DFT results

| Compound | Symmetry | Functional | Calculated band gap [eV] | experiment |
|---|---|---|---|---|
| orthorhombic ordered HfSnSe₂.₅S₀.₅ | Pmn2₁, #31 | DFT-r2SCAN | 1.22 | - |
| CsSnBr3 | P21/c | DFT-HSE06 | 2.84 | - |
| tetragonal BeTe₂ | P4̄2₁m, #113 | rev-vdW-DF2 | 0.58 | - |
| trigonal PbTiMoO₆ | P312, #149 | DFT-r2SCAN | 1.36 | - |
| wurtzite magnesium telluride | P6₃mc, #186 | DFT-r2SCAN | 3.16 | band gap 3.49 eV (β, wurtzite, direct) |
| orthorhombic zinc monoarsenide | - | DFT-r2SCAN | 0.62 | band gap 0.9 eV (diffuse reflectance) |
| NaTlO2 | R-3m | r²SCANh | 1.75 | - |
| triclinic CoZrCl₅F | P1, #1 | r²SCAN+U | 3.27 | - |
| orthorhombic cesium tellurate (Cs₂TeO₄) | Pnma, #62 | DFT-HSE06 | 4.92 | - |
| tetragonal RbTaNiAs₂ | I4̄m2, #119 | DFT-HSE06 | 0.33 | - |
| rhombohedral RbLiCd₃S₄ | R3m, #160 | DFT-HSE06 | 2.36 | - |
| KTaF6 | Fm-3m | an optimally tuned hybrid with spin-orbit coupling | 12.92 | - |